DFT results

Formula, Space group, System, measured, Method, Remark, Volume [Å³/atom]
TaZrPb2O6, P4/mmm, -1.5% biaxial strain in the (001) plane, -, DFT-PBEsol, -, 13.4
WZrCs2Cl6, P-3m1, -, -, DFT-PBE, -, 29.3
In2GaAs2Sb, Cm, -, -, DFT-PBEsol, -, 28.2
CoFe7, P2/m, +0.8% biaxial strain in the (100) plane, -, DFT-PBE, -, 11.6
half-Heusler yttrium platinum bismuthide, -, -, -, DFT-r2SCAN, -, 25.1
B2 RhAl, Pm-3m, -, -, DFT-PBE, -, 13.5
Fe4Tm3Si4, Immm, -, -, DFT-PBE, -, 15.9
hexagonal yttrium orthoaluminate, -, -, volume = 12.34 Å³/atom (diffraction), DFT-PBE, -, 12.1
ordered Cd0.5Zn0.5Te, R3m, -, -, PBE+D3, -, 31.8
Al5BN3P3, Cm, at 3 GPa, -, PET-OMat-S (machine-learned potential), -, 13.8
VZrSiGe, Pmm2, -2.4% biaxial strain in the (001) plane, -, MACE-MPA-0 (machine-learned potential), doubtful: it relaxed to a cell whose proportions differ from the given one's by over 8%, 16.6
B2 ruthenium aluminide, -, -, volume = 13.39 Å³/atom (diffraction), DFT-r2SCAN, -, 13.3